Calculated properties

compound; symmetry; case; lab value; method; result
DyCu2Al; P63/mmc; -; -; r2SCAN; "r2SCAN square-wire resistivity ρ (w = 8 nm, T = 300 K, any SOC correction included) 27.5 μΩ-cm; electron Drude lifetime τ_D at T = 300 K from r2SCAN, with spin–orbit correction if any 9.3 fs; r2SCAN Ziman electron-phonon resistivity at 77 K, SOC-corrected where applicable 3.65 μΩ-cm; r²SCAN intraband plasma frequency with spin-orbit coupling correction, if any 4.98 eV; (1/ρ)(dρ/dT) of the phonon-limited resistivity at 300 K in r2SCAN with any SOC correction 0.358 % per K; resistivity anisotropy ρ_max/ρ_min (r2SCAN, with any spin-orbit correction) 1.97"
ZnInON; Pmc21; -; -; r2SCAN; "calculated density 6.38 g/cm3; energy relative to competing phases 51 meV atom⁻¹; cohesion energy 3.69 eV/atom"
BiPdSbO6; P312; -; -; r2SCAN; average volume per atom 13.2 Å³/atom
CaFe6Ga6; Immm; -; -; r2SCAN; "calculated density 7.03 g/cm3; energy relative to competing phases 43 meV atom⁻¹; cohesion energy 3.82 eV/atom; electronic density of states at the Fermi level N(E_F) 0.54 per eV per atom"
BaAu5; P6/mmm; (20-21)-oriented surface, another termination; -; r²SCAN+rVV10; surface formation energy 1.00 J m⁻²
magnesium orthoborate (Mg3(BO3)2); Pnnm; -; -; harmonic phonons in HSE06 (as a correction to r²SCAN's); "mean phonon wavenumber at the HSE06 level 538 cm^-1; vibrational zero-point energy (ZPE) with the HSE06 hybrid functional 100.1 meV atom⁻¹; wavenumber of the softest cell-doubling phonon with the HSE06 hybrid functional (negative when imaginary) 86 cm^-1; highest HSE06 phonon frequency 1438 cm^-1; rms vibrational amplitude of oxygen along a single axis at 0 K with the HSE06 hybrid functional 0.0523 Å; ⟨F⟩_O (HSE06) 340 N/m"
Cu2Sb-type dimanganese antimonide; -; -; -; r²SCAN+DMFT at 600 K with no U on the anions and a fixed double counting, paramagnetic, from the conductivity under 0.5 eV; plasma energy ħω_p from σ_1(ω) below 0.5 eV in dynamical mean-field theory 2.90 eV
ScTiAs; P4/nmm; (001)-oriented surface; -; r²SCAN+rVV10; work function φ 2.45 eV
WSeS; P-3m1; -; WSeS (alloy, P63/mmc): optical gap = 1.77 eV (1 layer, micro-photoluminescence peak); HSE06; calculated smallest valence-to-conduction band separation at the same k-point 2.10 eV
ScHfRu2; Fm-3m; -; -; r2SCAN; magnetic moment per atom 0.00 μB/atom
Hf5Sb4; P63/mcm; -; -; r2SCAN; ΔE_f -0.50 eV/atom
MgAl2Si2; P-3m1; (10-12) surface; -; r2SCAN; work function φ 3.72 eV
orthorhombic germanium selenide; -; -; -; r²SCAN+rVV10; largest principal value of the lattice thermal conductivity tensor at 300 K from r²SCAN with van der Waals interactions 9.0 W/(m·K)
Li2HgGeO4; I-42m; -; -; r²SCAN+rVV10; "calculated density 6.30 g/cm3; cohesion energy 4.12 eV/atom"
Li2ZnF4; C2/m; -; -; Boltzmann equation in the hybrid HSE06; "relative coherence contribution to the lattice thermal conductivity at 300 K (BTE, HSE06) 9.20 %; highest-to-lowest directional ratio of lattice thermal conductivity κ_l at 300 K obtained by solving the BTE with HSE06 1.74; smallest eigenvalue of κ_lat (HSE06, phonon BTE, T = 300 K) 3.63 W/(m·K); mean relative phonon linewidth at 300 K (BTE, HSE06) 5.19 %; directionally averaged HSE06 κ_L at 300 K 4.9 W/(m·K)"
Sr4Al2O6(O2); P1; -; -; r2SCAN; calculated VBM–CBM gap 3.83 eV